Computed values

Crystal & Symmetry & Case & Method & Remark & Result & experiment \\
\hline
HfTa2V3C6 & P4mm & neutral Ta vacancy (site 1 of 2), 48-atom cell, from the pure elements & r²SCAN & - & formation energy 4.59 eV & - \\
tetragonal Ti3GaN & P4/mbm & - & GGA-PBEsol & - & formation energy -1.11 eV/atom & - \\
Ba2FeBiO6 & Fm-3m & (110) surface, 5.8 Å film & r²SCAN & not the ground state & largest spin moment on one atom 2.184 μB & - \\
tetragonal Sr2CuWO6 (strontium copper tungstate) & I4/m & - & HSE & - & largest spin moment on one atom 0.786 μB & ordered moment 0.57 μB (for Cu, 3 K, high-flux neutron powder diffraction) \\